Simulation summary

DD-r2SCANH with spin-orbit coupling run on rhombohedral AgScSeS (R3m, rhombohedral) finished: calculated band gap = 1.98 eV
DFT-HSE06 run on Zn2Ge3O8 (C2/m) finished: calculated band gap = 4.16 eV
DFT-HSE06 run on orthorhombic rubidium copper vanadium sulfide (RbCu2VS4) (Ama2, orthorhombic) finished: calculated band gap = 2.15 eV; vs observed: band gap = 1.45 eV (optical measurement)
DFT-HSE06 run on Ac2C2I (C2/c) finished: calculated band gap = 0.00 eV
r2SCANh run on monoclinic ordered Ba0.2Sr0.8O (C2/m, monoclinic) finished: calculated band gap = 4.20 eV
r2SCAN+rVV10 run on Magnéli phase V5O9 (P-1, triclinic) finished: calculated band gap = 0.00 eV; vs observed: band gap = 0.2 eV
DFT-r2SCAN run on orthorhombic neodymium palladium germanide (Nd2PdGe3) (Pmm2, orthorhombic) (remark: 4f levels left out) finished: calculated band gap = 0.00 eV
DFT-HSE06 run on monoclinic ZnSiAsP (Cc, monoclinic) finished: calculated band gap = 1.79 eV
HSE06+D3 run on trigonal Bi4GeS7 (P-3m1, trigonal) finished: calculated band gap = 1.06 eV
DFT-r2SCAN run on Ce3IrI3 (I4132) finished: calculated band gap = 0.12 eV
DFT-r2SCAN run on orthorhombic intermetallic NaAu2Ga (Pnma, orthorhombic) finished: calculated band gap = 0.00 eV
DFT-HSE06 run on Ge2SiSe6 (C2/c) finished: calculated band gap = 1.99 eV